First-principles data

Q: What does GW (G0W0 from r2SCAN) give for elpasolite (dipotassium sodium hexafluoroaluminate)?
A: The computed bandgap is 12.4 eV.

When Bi12SnO20 (I23) is measured, the band gap is 2.86 eV (powder, 295 K, diffuse reflectance).
Task: estimate the r²SCAN result for cubic Bi₁₂SnO₂₀ (I23, No. 197).
Answer: computed bandgap 2.9 eV

When MgWO4 (P2/c) is measured, the band gap is 4.06 eV (wolframite, direct, optical absorption).
Task: estimate the HSE result for wolframite-type magnesium tungstate.
Answer: computed bandgap 4.9 eV

Q: What does HSE give for monoclinic scandium chloride (C2/m, No. 12)?
A: The computed bandgap is 5.0 eV.

Task: estimate the HSE result for orthorhombic NaScTiO₄ (Pmc2₁, No. 26).
Answer: computed bandgap 4.3 eV

Experimentally, Sr2WO5 (Pna21) has a band gap of 4.0 eV (powder, UV-vis diffuse reflectance).
Task: estimate the HSE result for orthorhombic Sr₂WO₅ (Pnma, No. 62).
Answer: computed bandgap 3.1 eV

Q: What does HSE give for orthorhombic Na₂ZnSi₂O₆ (Fdd2, No. 43)?
A: The computed bandgap is 5.9 eV.

Task: estimate the HSE result for monoclinic Bi₂O₅ (C2/c, No. 15).
Answer: computed bandgap 0.4 eV

Q: What does r²SCAN give for Sr4NdMn5O15 (C2/m) (remark: 4f levels left out)?
A: The computed bandgap is 0.0 eV.

In experiments on BaTi2O5 (C2), the optical gap is 3.4 eV (roughly, at an unstated temperature, from the optical absorption edge, on a single crystal).
Task: estimate the r2SCAN+U result for orthorhombic barium dititanate (Pnma, No. 62).
Answer: computed bandgap 3.5 eV

Task: estimate the r²SCAN result for rhombohedral Sr₂LaRuO₆ (R-3, No. 148).
Answer: computed bandgap 1.5 eV

Task: estimate the r2SCAN+rVV10 result for In2GaS (R-3m).
Answer: computed bandgap 0.0 eV